r2SCAN predicts that Hf₃Co₂NiGa₃ (space group P6̄2m) has a volume per atom of 15.1 A^3/atom. r2SCAN+U+rVV10 gives V₂OF₇ (space group Cm) a volume per atom of 14.1 A^3/atom. r2SCAN+rVV10 predicts that Rb₃PaU₂Se₆ (space group C2/m) has a volume per atom of 31.2 A^3/atom. r2SCAN predicts that SrNb2V2O11 (space group R-3m) has a volume per atom of 15.0 A^3/atom. r2SCAN+U predicts that CuTiTeO₆ (space group C2/c) has a volume per atom of 11.3 A^3/atom. r2SCAN+rVV10 predicts that La₅AsSe₄ (space group I4/mmm) has a volume per atom of 28.4 A^3/atom. r2SCAN+rVV10 predicts that Fr5USe5 (space group C2/m) has a volume per atom of 41.4 A^3/atom. r2SCAN gives Ca₃Ag₄Zn₄ (space group C2/m) a volume per atom of 21.6 A^3/atom. r2SCAN predicts that NaNpO3 (space group Cc) has a volume per atom of 14.3 A^3/atom. r2SCAN+rVV10 predicts that hannayite ((NH₄)₂Mg₃(HPO₄)₄·8H₂O) has a volume per atom of 8.3 A^3/atom. When it is measured, the volume is 8.54 Å³/atom (diffraction). r2SCAN predicts that Mg₆RhAu₂ (space group P3̄m1) has a volume per atom of 17.8 A^3/atom. r2SCAN predicts that Sc2AgSe (space group Cmcm) has a volume per atom of 20.7 A^3/atom.